First-principles data

We ran r²SCAN on orthorhombic Ca3CrN3 (Cmcm, orthorhombic) and found that its DOS within ~0.4 eV of E_F is 0.134 states/eV per atom, its spin polarisation of the electronic states near the Fermi level is 64.41 % and its maximum site-projected spin moment is 0.779 μB.

When rhombohedral CoNi5Al9 (R3, rhombohedral) is calculated with PET-OMat-S (machine-learned potential), the bulk modulus B is 133 GPa.

When the (010) surface of monoclinic CdSiPAs (Cc, monoclinic) (12.2 Å film) is calculated with HSE, the E_surf is 0.68 J/m².

When a neutral nickel monovacancy in tetragonal NiAu4Cu2 (I4/mmm, tetragonal) (28-atom cell, from the pure elements) is calculated with r²SCAN, the energy of formation is 0.41 eV.

We ran r²SCAN on the (100) surface of Zn3SSe2 (I-4m2) (3.9 Å film) and found that its electron affinity is 3.07 eV.

When monoclinic IrBiSb (P2_1/c, monoclinic) is calculated with sX-LDA, the calculated E_gap is 0.00 eV.

We ran r2SCAN+D3(BJ) on the (110) surface of tetragonal Au2AgAl (P4/mmm, tetragonal) (4.4 Å film) and found that its DOS within ~0.2 eV of E_F is 0.474 states/eV per atom.

We ran GGA-PBEsol on the (100) surface of tetragonal CaZn2Si2 (I4/mmm, tetragonal) (4.2 Å film) and found that its calculated E_gap is 0.00 eV.

We ran r²SCAN on an arsenic atom occupying a nitrogen lattice site in Ti2ZnN MAX phase (1 in 8) and found that its substitutional energy is 5.32 eV.

We ran GGA-PBEsol on a sulfur atom occupying an arsenic lattice site (site 2 of 2) in rhombohedral Ga5N2PAs2 (R3m, rhombohedral) (1 in 8) (remark: doubtful) and found that its substitutional energy is -0.84 eV.

We ran HSE on a neutral palladium monovacancy (site 3 of 3) in tetragonal Y2Pd4Ga3Ge (P-4m2, tetragonal) (30-atom cell, from the pure elements) (remark: doubtful: it includes the strain energy of another functional's geometry) and found that its energy of formation is 1.81 eV.

We ran DFT-LDA on the (11-20) surface of rhombohedral MgNi4P2 (R-3m, rhombohedral) (3.8 Å film) and found that its E_vac − E_F is 4.57 eV.

We ran GGA-PBEsol on monoclinic PtPdTe4 (C2/m, monoclinic) and found that its bulk modulus B is 68 GPa.

We ran r²SCAN on the (010) surface of VPd5 (Cmmm) (5.7 Å film) and found that its E_surf is 1.49 J/m².

We ran GGA-PBEsol on tetragonal MgPd2Cu (P4/mmm, tetragonal) and found that its DOS within ~0.4 eV of E_F is 0.307 states/eV per atom.

When the (10-10) surface of hexagonal Be3N2 (4.9 Å film) is calculated with N12-SX, the calculated E_gap is 3.99 eV. Experimentally, Be3N2 (Ia-3) has a band gap of 3.8 eV (film, ellipsometry).

We ran AM05 on orthorhombic Pd3InSn2 (Cmcm, orthorhombic) (remark: doubtful: it includes the strain energy of another functional's geometry) and found that its ΔH_f is -0.44 eV per atom.

When a neutral Ni vacancy (next to 6 S) in a sheet of Ni2SeS3 (36-atom cell) is calculated with HSE, the distance between the outermost atomic planes is 3.344 Å, the average displacement of first-nearest-neighbor atoms away from the defect site is -0.049 Å and the maximum displacement of a host atom from its unrelaxed position is 0.727 Å.

We ran r2SCAN+D3(BJ) on a neutral indium-on-gallium antisite (site 1 of 2) in orthorhombic InCu3Ga4O8 (Pmm2, orthorhombic) (32-atom cell) and found that its calculated energy gap between occupied and unoccupied states is 0.000 eV.

We ran r²SCAN on the (100) surface of monoclinic Ru2Co3 (C2/m, monoclinic) (3.6 Å film) and found that its average nearest-neighbor distance ⟨d_NN⟩ is 2.453 Å, its film thickness measured between the outermost atomic centers is 2.627 Å and its separation of the closest pair of atoms is 2.445 Å.

When Cu9CoSb2 (P-3m1) is calculated with MACE-MPA-0 (machine-learned potential), the bulk modulus B is 106 GPa.

When a (101) slab of TaRu3Ge2 (about 11 Å thick (on the ordered crystal's own axes), with Pd for the outermost Ru) is calculated with optB88-vdW, the E_vac − E_F is 4.95 eV.

We ran r²SCAN on the (110) surface of tetragonal Sc3Co2Pd (P4/mmm, tetragonal) (4.4 Å film) and found that its E_surf is 1.66 J/m².

When hexagonal W3PN2 (P-62c, hexagonal) is calculated with rSCAN (remark: doubtful: it includes the strain energy of another functional's geometry), the alloy formation enthalpy from the P-6m2 parent compounds WN and WP is 275.9 meV per atom.